Comparing methods with experiment: volume

SbAs3Se4F6 (P21/m). Calculations give 21.95 Å³/atom with r2SCAN+D4. Experiment gives 22.60 Å³/atom (diffraction).

Rb3Au7 (Cmmm). Calculations give 27.55 Å³/atom with DFT (r2SCAN), 27.05 Å³/atom with HSEsol, 26.94 Å³/atom with r2SCAN+rVV10, 26.84 Å³/atom with DFT (PBEsol) and 28.65 Å³/atom with DFT (PBE). Experiment gives 26.89 Å³/atom (diffraction).

CuSeO3 (P-1). Calculations give 13.54 Å³/atom with DFT (r2SCAN) and 13.55 Å³/atom with r2SCAN+U. In the lab it is 13.20 Å³/atom (diffraction).

C8H12O2S (P21). Calculations give 8.67 Å³/atom with r2SCAN+rVV10. Measurements give 9.14 Å³/atom (150 K, diffraction).

C6H7NS (P-1). Calculations give 9.85 Å³/atom with r2SCAN+rVV10. In the lab it is 10.56 Å³/atom (293 K, diffraction).

Hg3TeO6 (Ia-3d). Calculations give 15.27 Å³/atom with r2SCAN+rVV10. Measurements give 15.01 Å³/atom (diffraction).

PbAl(OH)2F3 (P-1). Calculations give 11.54 Å³/atom with DFT (PBE), 11.01 Å³/atom with DFT (r2SCAN), 11.48 Å³/atom with SevenNet-l3i5 (machine-learned potential), 11.3 Å³/atom with hybrid DFT (HSE06) and 10.96 Å³/atom with DFT (PBEsol). Measurements give 11.03 Å³/atom (diffraction).

C2N2S3 (Pnma). Calculations give 19 Å³/atom with r2SCAN+D4, 18.93 Å³/atom with HSE06+D3(BJ), 19.99 Å³/atom with optPBE-vdW, 18.81 Å³/atom with r2SCAN+D3(BJ) and 18.53 Å³/atom with r2SCAN+rVV10. Experiment gives 20.20 Å³/atom (diffraction).

C3H10I3NO3Pb (C2). Calculations give 15.18 Å³/atom with r2SCAN+rVV10. Experiment gives 15.68 Å³/atom (293 K, diffraction).

Cs2SnP2Se6 (P21/c). Calculations give 35.39 Å³/atom with hybrid DFT (HSE06), 35.59 Å³/atom with PBE0, 36.06 Å³/atom with DFT (PBE), 34.67 Å³/atom with DFT (r2SCAN) and 30.32 Å³/atom with DFT-LDA. In the lab it is 32.97 Å³/atom (293 K, diffraction).

LiAuI4 (P21/c). Calculations give 33.21 Å³/atom with r2SCAN+rVV10, 29.24 Å³/atom with PET-OMAD-S+D3(BJ) (machine-learned potential), 33.96 Å³/atom with r2SCAN+D4, 32.97 Å³/atom with rev-vdW-DF2 and 36.78 Å³/atom with DFT (PBE). In the lab it is 33.09 Å³/atom (diffraction).

C6H8BrNO (P21/c). Calculations give 10.5 Å³/atom with r2SCAN+rVV10. Measurements give 10.88 Å³/atom (295 K, diffraction).

KYb3F10 (Fm-3m). Calculations give 13.18 Å³/atom with DFT (r2SCAN). Experiment gives 13.34 Å³/atom (diffraction).

Y6Pt13Ga4 (Im-3m). Calculations give 18.63 Å³/atom with DFT (r2SCAN). Experiment gives 18.33 Å³/atom (293 K, diffraction).

C8H8N2OS (P-1). Calculations give 9.34 Å³/atom with r2SCAN+rVV10. Experiment gives 9.84 Å³/atom (296 K, diffraction).

C26H18N4 (P-1). Calculations give 9.61 Å³/atom with r2SCAN+rVV10. In the lab it is 10.28 Å³/atom (299 K, diffraction).